Q: What does PET-OMAD-S (machine-learned potential) give for AlAsO4 in Cmcm (remark: without LO-TO splitting)?
A: The maximum zone-center phonon frequency (no LO-TO splitting) is 908 cm⁻¹.

Task: estimate the PET-OMAD-S+D3(BJ) (machine-learned potential) result for rhombohedral WS2 ([1-100]–[11-20] shear strain: +4.5%) (remark: without LO-TO splitting).
Answer: maximum zone-center phonon frequency (no LO-TO splitting) 435 cm⁻¹
In experiments on WS2 (P63/mmc), the highest zone-centre phonon is 438 cm⁻¹ (at 300 K, by infrared reflectance, on a pressed pellet).